Simulation summary

Calculations on ordered Ge0.2Si0.8 (space group Imm2) with PBEsol yield a volume of 20.5 Å^3/atom.
With PET-OMAD-S (machine-learned potential), we obtain for Ca2PBr (space group R-3m) a volume of 26.1 Å^3/atom.
Calculations on Ba2CdO3 (space group Immm) with PBEsol yield a volume of 18.3 Å^3/atom.
With r2SCAN, we obtain for Cs2Ni3Se4 (space group Fmmm) a volume of 27.1 Å^3/atom.
With PET-MAD-S 1.6 (machine-learned potential), we obtain for ScNbO4 (space group Cmc21) (+2.4% biaxial strain in the (001) plane) a volume of 13.1 Å^3/atom.
With LAK, we obtain for 3R-AgAlO2 (biaxially strained by +1% in the (0001) plane) a volume of 11.6 Å^3/atom. In the lab, unstrained AgAlO2 (P63/mmc) shows a volume of 11.09 Å³/atom (diffraction).
With PBEsol, we obtain for Mg3Zr (space group P-6m2) a volume of 21.9 Å^3/atom.
Calculations on ordered Ga0.5Al0.5Se0.5S0.5 (space group P3m1) (biaxially strained by -3% in the (0001) plane) with LDA yield a volume of 21.7 Å^3/atom.